Simulation summary

When ordered Ga0.2Al0.8P0.6As0.4 in Imm2, orthorhombic (+2% biaxial strain in the (001) plane) is calculated with GFN1-xTB (tight binding), the V/N is 22.1 Å^3/atom.
When K4AgAuBi2 in C2/m, monoclinic (-1% biaxial strain in the (100) plane) is calculated with HSE06@PBE, the calculated E_gap is 1.46 eV.
When W2Mo2Ru3Rh in Pm, monoclinic (-1.2% uniaxial strain along [100]) is calculated with r2SCAN, the first-shell Mo bond distance (max.) is 2.774 Å and the mean transverse strain ε_trans is 0.404 %.
We ran MS2 on WReSe2Te2 in P-6m2 and found that its density of states N(E) averaged over approximately E_F ± 0.2 eV is 0.447 states/eV per atom and its maximum local spin moment is 0.001 μ_B.
When GaB2N3 in Imm2, orthorhombic is calculated with PBEsol, the bulk modulus B_0 is 300 GPa.
We ran PET-OMat-S (machine-learned potential) on MnCoPd3Ni3 in P-4m2, tetragonal and found that its C44 is 94.99 GPa.
When SrPd5 in P6/mmm, hexagonal is calculated with LDA (remark: without LO-TO splitting), the highest optical phonon frequency at Γ is 266 cm⁻¹.
We ran SevenNet-l3i5 (machine-learned potential) on KLaRu2O6 in P4/mmm and found that its C44 is 51.89 GPa, its Hill-averaged Poisson ratio is 0.343, its longitudinal acoustic velocity (polycrystalline average) is 6.272 km/s, its aggregate shear-wave velocity V_S is 3.065 km/s and its Θ_D (elastic) is 439.8 K.
We ran PBEsol on a 2D sheet of ordered Sn0.5Ge0.5Bi2Te4 (-1% uniaxial strain in its plane, at right angles to a shortest lattice vector) (remark: doubtful: the k-points may have missed a band edge, or a crossing of bands) and found that its ionization potential is 5.06 eV.
When MgGa2C2 in P-6m2, hexagonal is calculated with r2SCAN (remark: doubtful), the ⟨d_NN⟩ is 2.022 Å and the unit cell dimension c is 6.088 Å.
When YScGaN3 in P3m1, trigonal is calculated with GW (G0W0@PBE), the calculated E_gap is 1.54 eV.
We ran PBEsol on Pb2SnHf3O9 in P4/mmm, tetragonal and found that its V/N is 13.9 Å^3/atom.
When WMo2 in Fmmm, orthorhombic (+2% biaxial strain in the (100) plane) is calculated with LDA, the calculated E_gap is 0.00 eV.
We ran LDA on β-Ga2O3 in C2/m (+3% uniaxial strain along [010]) and found that its calculated E_gap is 1.76 eV. Measurements on unstrained Ga2O3 (monoclinic, C2/m) find a band gap of 4.9 eV.
When alpha-quartz SiO2 in P3_221, trigonal (+1% biaxial strain in the (0001) plane) is calculated with PBEsol+D3(BJ)-ATM, the V/N is 12.6 Å^3/atom. Experiment gives unstrained SiO2 (P3221) a volume of 12.56 Å³/atom (diffraction).
We ran SevenNet-l3i5 (machine-learned potential) on RhCo4Al7 in Pmmm, orthorhombic and found that its G_H is 64.72 GPa and its E_VRH is 167.6 GPa.